Simulation summary

We ran PBE on MgGeO2 (C2/m) and found that its density is 3.159 g/cm^3, its mean NN distance is 1.943 Å, its cell parameter a is 10.97 Å, its lattice parameter b is 3.296 Å, its unit-cell edge length c is 8.691 Å and its β angle of the conventional unit cell is 120.4 deg. We ran PBEsol on ZnTe (Cmcm) and found that its density is 6.997 g/cm^3, its mean NN distance is 2.838 Å, its cell parameter a is 3.991 Å, its lattice parameter b is 6.949 Å, its unit-cell edge length c is 6.604 Å and its average nearest-neighbor distance at the 8-coordinate Zn site is 2.955 Å. When ZnTe (F-43m) is measured, the density is 5.7 g/cm³ (300 K). When Ru (Fm-3m) is calculated with LDA, the density is 12.77 g/cm^3, the mean NN distance is 2.649 Å, the cell parameter a is 3.746 Å and the average nearest-neighbor distance at the 12-coordinate Ru site is 2.649 Å. Experiment gives Ru (P63/mmc) a density of 12370 kg/m³ (293 K). When PtMn (P4/mmm) is calculated with PBE, the density is 14.21 g/cm^3, the mean NN distance is 2.719 Å, the cell parameter a is 2.800 Å, the unit-cell edge length c is 3.728 Å and the average nearest-neighbor distance at the 12-coordinate Pt site is 2.746 Å. Measurements on PtMn (P4/mmm) find a = 2.726, c = 3.712 Å (diffraction). When Heusler SnAg2Li (Fm-3m) is calculated with r2SCAN, the density is 7.835 g/cm^3, the mean NN distance is 2.864 Å, the cell parameter a is 6.615 Å and the average nearest-neighbor distance at the 8-coordinate Ag site is 2.864 Å. When it is measured, a = 6.592 Å (X-ray diffraction). When CdBaPF (P4/nmm) is calculated with PBEsol, the density is 5.722 g/cm^3, the mean NN distance is 2.655 Å, the cell parameter a is 4.298 Å, the unit-cell edge length c is 9.416 Å and the average nearest-neighbor distance at the 4-coordinate P site is 2.682 Å. In the lab, it shows a = 4.33 Å (powder). We ran PBE+D3(BJ) on NbGaS2Se2 (P3m1) and found that its density is 5.457 g/cm^3, its mean NN distance is 2.497 Å, its cell parameter a is 3.398 Å, its unit-cell edge length c is 11.71 Å and its average nearest-neighbor distance at the 6-coordinate Ga site is 2.535 Å. We ran PBEsol on SnNiAg2 (F-43m) ([001] axis strained uniaxially by -1.5%) and found that its density is 10.17 g/cm^3, its mean NN distance is 2.752 Å, its min. Sn–1NN distance is 2.752 Å, its longest Sn bond length in the first coordination shell is 2.752 Å and its strain averaged over the two transverse directions is 0.730 %. We ran LDA on V2RuHfS8 (P2/m) and found that its density is 5.350 g/cm^3, its mean NN distance is 2.312 Å, its cell parameter a is 5.830 Å, its lattice parameter b is 3.334 Å, its unit-cell edge length c is 10.19 Å and its β angle of the conventional unit cell is 90.81 deg. When CdMg6S7 (R-3m) is calculated with PBE, the density is 3.135 g/cm^3, the mean NN distance is 2.625 Å, the cell parameter a is 3.722 Å, the unit-cell edge length c is 63.93 Å and the average nearest-neighbor distance at the 6-coordinate Cd site is 2.718 Å. We ran PBE on Mg (Im-3m) and found that its density is 1.771 g/cm^3, its mean NN distance is 3.093 Å, its cell parameter a is 3.572 Å and its average nearest-neighbor distance at the 8-coordinate Mg site is 3.093 Å. Experiment gives Mg (hcp, P63/mmc) a density of 1.7 g/cm³ (293 K). We ran r2SCAN on ordered ZnSe0.25Te0.75 (P-4m2) and found that its density is 5.557 g/cm^3, its mean NN distance is 2.584 Å, its cell parameter a is 4.249 Å, its unit-cell edge length c is 11.97 Å and its average nearest-neighbor distance at the 4-coordinate Zn site is 2.600 Å.